Simulation summary

Q: What does PET-OMAD-S (machine-learned potential) give for Cd2Pb3S2Te3 in Cm (remark: without LO-TO splitting)?
A: The top optical phonon is 194 cm⁻¹.

Task: estimate the vdW-DF3-opt2 result for Br2I2PbRb2 in I4/mmm (remark: without LO-TO splitting).
Answer: top optical phonon 130 cm⁻¹

Q: What does MACE-MPA-0+D3(BJ) (machine-learned potential) give for C10H10Br4 in P21/c (at a pressure of 4 GPa) (remark: without LO-TO splitting)?
A: The top optical phonon is 3187 cm⁻¹.

Q: What does PBEsol give for InGaZnO4 in R3m (remark: without LO-TO splitting)?
A: The top optical phonon is 625 cm⁻¹.

Q: What does r²SCAN give for AlMg3N3 in P63/mmc (remark: without LO-TO splitting)?
A: The top optical phonon is 1020 cm⁻¹.

Task: estimate the LDA result for F6KNRb2 in Fm-3m (remark: without LO-TO splitting).
Answer: top optical phonon 511 cm⁻¹

Q: What does SevenNet-l3i5 (machine-learned potential) give for ZrRhGa in P63/mmc (remark: without LO-TO splitting)?
A: The top optical phonon is 220 cm⁻¹.

Q: What does PBEsol give for Al4As4BSb in I-4m2 (remark: without LO-TO splitting)?
A: The top optical phonon is 552 cm⁻¹.

Task: estimate the PBEsol result for BeFe2Si in P4/mmm (remark: doubtful: differences from other cells or methods may come from unequal k-meshes, smearings or other settings; without LO-TO splitting).
Answer: top optical phonon 519 cm⁻¹

Task: estimate the SevenNet-0 (machine-learned potential) result for BiLi3O4 in I4/mmm (remark: without LO-TO splitting).
Answer: top optical phonon 530 cm⁻¹

Task: estimate the MACE-MPA-0 (machine-learned potential) result for Mg6SSeTe4 in P3m1 (remark: without LO-TO splitting).
Answer: top optical phonon 345 cm⁻¹

Q: What does SevenNet-l3i5 (machine-learned potential) give for AsLu6S4 in Cmcm (remark: without LO-TO splitting)?
A: The top optical phonon is 301 cm⁻¹.

Task: estimate the EAM (force field) result for TaCuAl in Imma (remark: doubtful: it relaxed to a cell whose proportions differ from the given one's by over 8%; without LO-TO splitting).
Answer: top optical phonon 445 cm⁻¹

Task: estimate the SevenNet-0+D3(BJ) (machine-learned potential) result for Hf2N2Se in Immm (remark: without LO-TO splitting).
Answer: top optical phonon 584 cm⁻¹

Task: estimate the PET-OMat-S (machine-learned potential) result for Rb2Sc2Bi2Te in I4/mmm (remark: without LO-TO splitting).
Answer: top optical phonon 321 cm⁻¹

Q: What does HSE06 give for Ag4Fr3Rb in Pmmm (remark: without LO-TO splitting)?
A: The top optical phonon is 61 cm⁻¹.

Q: What does PBEsol give for AsW in I41md (remark: without LO-TO splitting)?
A: The top optical phonon is 280 cm⁻¹.

Q: What does PET-OMat-S (machine-learned potential) give for TaRh2Co in Ama2 (remark: without LO-TO splitting)?
A: The top optical phonon is 254 cm⁻¹.

Q: What does MACE-MPA-0+D3(BJ) (machine-learned potential) give for Li2CdSiSe4 in Pmn21 (remark: without LO-TO splitting)?
A: The top optical phonon is 429 cm⁻¹.

Q: What does N12 give for Na2BeSnP2 in P3m1 (remark: without LO-TO splitting)?
A: The top optical phonon is 627 cm⁻¹.

Q: What does SevenNet-0 (machine-learned potential) give for CoInSb in F-43m (remark: without LO-TO splitting)?
A: The top optical phonon is 134 cm⁻¹.

Task: estimate the PET-OMat-S (machine-learned potential) result for ZnPt4Ni2Pd2 in Imm2 (remark: without LO-TO splitting).
Answer: top optical phonon 219 cm⁻¹

Task: estimate the PET-OMat-S+D3(BJ) (machine-learned potential) result for N6Sc5Y in P4/mmm (remark: without LO-TO splitting).
Answer: top optical phonon 637 cm⁻¹

Task: estimate the PBEsol+D3(BJ)-ATM result for zirconium dodecaboride in Fm-3m (remark: without LO-TO splitting).
Answer: top optical phonon 1123 cm⁻¹
When it is measured, the highest zone-centre phonon is 1090 cm⁻¹ (single crystal, polarised Raman scattering).